Simulation summary

Ca4K2O16Si4U (P-1) / DFT-r2SCAN / mean atomic volume 14.5 Å^3/atom [observed: volume 14.45 Å³/atom (296 K, diffraction)]
Br32Ga8Ge3Ti (C2/m) / rev-vdW-DF2 / mean atomic volume 31.9 Å^3/atom
Cl8Cs3Mn2 (R-3m) / r2SCAN+U+rVV10 / mean atomic volume 32.0 Å^3/atom
Co2Dy5Ru (I4/mcm) / DFT-r2SCAN / mean atomic volume 22.2 Å^3/atom
orthorhombic lanthanum dititanate (Cmc21) / DFT-r2SCAN / mean atomic volume 12.7 Å^3/atom [observed: La2Ti2O7 (P21): volume 12.65 Å³/atom (diffraction)]
AuGe32Si31 (P-43m) / DFT-r2SCAN / mean atomic volume 21.4 Å^3/atom
LiFeP (P4/nmm) / DFT-r2SCAN / mean atomic volume 14.0 Å^3/atom
O4WZn2 (C2/c) / r2SCAN+U / mean atomic volume 13.4 Å^3/atom
CdCsTe3Tm (Cmcm) / DFT-HSE06 / mean atomic volume 38.0 Å^3/atom [observed: volume 36.54 Å³/atom (293 K, diffraction)]
barium germanate (BaGeO3) (P21/c) / DFT-r2SCAN / mean atomic volume 16.6 Å^3/atom
O16PbZn15 (Cm) / B3LYP / mean atomic volume 12.7 Å^3/atom
PdO2 (P-3m1) / DFT-r2SCAN / mean atomic volume 11.8 Å^3/atom
tungsten trioxide (WO3) (R3c) / DFT-r2SCAN / mean atomic volume 13.5 Å^3/atom [observed: WO3 (P21/c): volume 13.24 Å³/atom (diffraction)]
ZrNbB2 (Amm2) / DFT-r2SCAN / mean atomic volume 12.4 Å^3/atom
BaHgNa2Sb2 (Pmc21) / r2SCAN+rVV10 / mean atomic volume 30.8 Å^3/atom
N6Sc5Y (C2/m) / DFT-r2SCAN / mean atomic volume 11.9 Å^3/atom
lanthanum orthoantimonate (LaSbO4) (C2/c) / DFT-HSE06 / mean atomic volume 13.9 Å^3/atom
cubic perovskite BaNbO3 (Pm-3m) / DFT-HSE06 / mean atomic volume 13.6 Å^3/atom [observed: volume 13.18 Å³/atom (diffraction)]
AgGeInS4 (I-4) / r2SCAN+rVV10 / mean atomic volume 23.0 Å^3/atom
Ag2CdSeSiTe3 (Cm) / r2SCAN+rVV10 / mean atomic volume 29.5 Å^3/atom
MgMn8Si10O30 (P1) / r2SCAN+U / mean atomic volume 11.6 Å^3/atom
In3O2Sr7 (I4/mmm) / DFT-r2SCAN / mean atomic volume 31.2 Å^3/atom
BeCdS2 (Pna21) / r2SCAN+rVV10 / mean atomic volume 18.9 Å^3/atom
AlPd2 (Pnma) / DFT-r2SCAN / mean atomic volume 14.3 Å^3/atom